DFT results

Compound; Space group; System; Method; Remark; Result; experimental value
Mg₂AuNi; No. 123; -; MACE-MPA-0 (machine-learned potential); -; bulk modulus B0 81 GPa; -
HgMgO₂; No. 156; -; SevenNet-l3i5 (machine-learned potential); -; mean atomic volume 15.3 Å3/atom; -
Zr₂SrBaO₆; No. 51; 2 + 2 superlattice; DFT (LDA); -; conduction-band effective mass 0.49 mₑ; -
YAl2Ge2; P-3m1; -; DFT-PBE; -; mean atomic volume 21.1 Å3/atom; volume 20.52 Å³/atom (diffraction)
VZrHfN₃; No. 156; -; DFT-PBE; doubtful; "cell parameter a 3.163 Å; c-axis lattice parameter 7.553 Å; theoretical density 9.200 g/cc; average nearest-neighbor distance 2.190 Å; mean V–neighbor distance (6 nearest neighbors) 2.154 Å"; -
GaInS₂; -; isolated sheet, two layers, parallel, S over a hollow; PBE+D3(BJ); doubtful; E_vac − E_CBM 4.22 eV; -
Co₂Ir₂PtRu; No. 6; 1 + 1 superlattice; SevenNet-l3i5 (machine-learned potential); -; mean atomic volume 13.7 Å3/atom; -
CdCl₂; -; isolated sheet; SCAN; doubtful: it includes the strain energy of another functional's geometry; E_form -1.31 eV/atom; -
IrAg; No. 123; 3 + 3 superlattice; DFT-PBE; -; "average DOS within approximately ±0.4 eV of the Fermi level 0.657 states/eV per atom; directionally averaged bare plasma frequency 5.772 eV; ħω_p,ab 6.201 eV; c-axis Drude plasma frequency 4.803 eV; (ρλ)_avg over directions 9.249 10⁻¹⁶ Ω m²; in-plane ρλ product 7.808 10⁻¹⁶ Ω m²"; -
2H-GaSb; -; -; PET-OMat-S (machine-learned potential); -; E_form -0.14 eV/atom; GaSb (F-43m): formation enthalpy -43.9 kJ/mol, or -0.227 eV/atom (298 K)
Mo₂W; No. 69; -; DFT-PBE; -; average DOS within approximately ±0.4 eV of the Fermi level 0.594 states/eV per atom; -
InScB₂N₄; No. 156; 2 + 2 superlattice; DFT-PBE; -; calculated band-gap energy 0.48 eV; -
ZnMgS₂; No. 156; -; mBJ; -; direction-averaged hole mass mh (harmonic mean) 0.700 mₑ; -
VS₂; -; isolated sheet, two layers, parallel, S over V; DFT (LDA); doubtful; work function 6.30 eV; -
SnTe₂; -; isolated sheet, two layers, parallel, Te over Te; PBE+D3(BJ); -; "cell parameter a 4.054 Å; average nearest-neighbor distance 2.954 Å; thickness d from the bottommost to the topmost atom 10.95 Å; centre-to-centre interlayer spacing 7.350 Å"; -
BiYO₂Cl₂; No. 25; 3 + 3 superlattice; DFT-PBE; doubtful: it includes the strain energy of another functional's geometry; E_form -2.14 eV/atom; -